## B2FeNi in Amm2, #38, +2% strain applied along the [010] axis
vdW-DF-C09 results
density of electronic states g(E) within roughly 0.2 eV on either side of the Fermi level: 0.460 states/eV per atom
average band velocity magnitude at EF: 2.999 10⁵ m/s
DOS spin polarization near EF: 3.61 %
maximum local spin moment: 0.959 Bohr magnetons

## Nb3O9Pb2Sn in P4/mmm, #123, +3% shear, axes [001] and [100]
GGA-PBEsol results
avg. NN distance rNN: 2.171 Å
d_min(Nb–first shell): 2.007 Å
maximum first-shell bond length around niobium: 2.026 Å

## HfN4Nb2Ti in P2/m, #10, -1% strain applied along the [001] axis
PET-OMat-S (machine-learned potential) results
volume: 10.8 Å³/atom

## FeNiF4 in Cmmm
LAK results
total magnetic moment per atom: 1.00 μ_B/atom

## La2MnAlO6 in P4/mmm, at 4 GPa
CHGNet 0.3.0 (machine-learned potential) results
volume: 11.4 Å³/atom

## fcc Cd
PBEsol+SOC results
density of electronic states g(E) within roughly 0.2 eV on either side of the Fermi level: 0.377 states/eV per atom

## Cs2AuInBr6 in P4/mmm
PET-OMAD-S (machine-learned potential) results
remark: without LO-TO splitting
top zone-centre optical mode: 196 cm^-1

## InGa2AlP4 in Pm
LDA results
theoretical electronic band gap: 1.10 eV

## antifluorite Na2Te, +1.6% strain applied along the [111] axis
GGA-PBE results
cell length a: 7.361 Å
density: 2.892 g/cc
avg. NN distance rNN: 3.178 Å
d_min(Na–first shell): 3.178 Å
maximum first-shell bond length around sodium: 3.216 Å
average transverse strain: -0.380 %
experimental value: unstrained Na2Te (Fm-3m): density = 2.9 g/cm³; unstrained Na2Te (antifluorite, Fm-3m): a = 7.314 Å

## L12 ScIr3 in Pm-3m
GGA-PBEsol results
avg. NN distance rNN: 2.755 Å
cell length a: 3.895 Å
⟨d⟩ from the Ir site to its 12 NNs: 2.755 Å

## 8H-SiC in P63mc, +1% uniaxial strain along [1-100]
GFN1-xTB (tight binding) results
total energy per atom referenced to zero strain: 1.231 meV/atom
uniaxial stress (tension positive): 3.489 GPa

## Pb2SSe, isolated sheet
r²SCAN results
remark: doubtful
ionization energy: 4.55 eV

## MnNSbSn in P3m1, #156
RPBE results
remark: doubtful
density of electronic states g(E) within roughly 0.2 eV on either side of the Fermi level: 0.266 states/eV per atom
DOS spin polarization near EF: 22.39 %

## D019 Fe3Ge in P63/mmc
optB86b-vdW results
density of electronic states g(E) within roughly 0.2 eV on either side of the Fermi level: 0.704 states/eV per atom
DOS spin polarization near EF: -29.21 %
maximum local spin moment: 2.079 Bohr magnetons
experimental value: ordered moment = 2 μB (hexagonal kagome, Mn3Sn type, for Fe)

## Si6Ta2Ti in C222, #21, -3% strain applied along the [010] axis
GGA-PBEsol results
maximum first-shell bond length around tantalum: 2.753 Å
average transverse strain: 0.439 %

## GeO8TiZr2 in Cm, #8, biaxial ε∥ = -3.6%, (010) plane
SevenNet-0 (machine-learned potential) results
total energy per atom referenced to zero strain: 34.02 meV/atom
average in-plane stress (tensile positive): -11.76 GPa

## Cr2N8Ta5W in C2/m, #12, spin-unpolarized
GGA-PBEsol results
cell length a: 9.788 Å
b-axis lattice constant: 5.737 Å
c-axis lattice parameter: 5.645 Å
density: 13.67 g/cc
avg. NN distance rNN: 2.141 Å

## AlGaTi in I4_1md, #109, +2% strain applied along the [001] axis
GGA-PBEsol results
density of electronic states g(E) within roughly 0.4 eV on either side of the Fermi level: 0.443 states/eV per atom
total energy per atom referenced to zero strain: 3.412 meV/atom
uniaxial stress (tension positive): 3.786 GPa

## Au in Fm-3m
GGA-PBE results
density: 18.22 g/cc
avg. NN distance rNN: 2.939 Å
cell length a: 4.157 Å
⟨d⟩ from the Au site to its 12 NNs: 2.939 Å
experimental value: density = 19.3 g/cm³ (native gold), a = 4.07 Å (face-centered cubic, 293 K, printed as angstrom, possibly old kX scale)

## MoNbSi6W in Fmm2, #42, biaxial ε∥ = -0.8%, (001) plane
GGA-PBEsol results
cell length a: 4.515 Å
b-axis lattice constant: 7.867 Å
c-axis lattice parameter: 13.69 Å
density: 7.394 g/cc
avg. NN distance rNN: 2.608 Å
d_min(Si–first shell): 2.606 Å

## CdMg2O4Sn in Imm2, #44
GGA-PBEsol results
hole effective mass mh* harmonically averaged over directions: 0.442 m₀

## As2B5GaN4 in P3m1, #156, at p = 8 GPa
LDA results
volume: 9.9 Å³/atom

## BrCsI2Sn perovskite in P4/mmm, #123
PET-MAD-S 1.6 (machine-learned potential) results
formation energy: -1.29 eV/atom

## cubic BaTiO3 in Pm-3m, +1% biaxial strain in the (111) plane
rigid-ion Morse (force field) results
volume: 13.0 Å³/atom
experimental value: unstrained BaTiO3 (Pm-3m): volume = 13.61 Å³/atom (diffraction)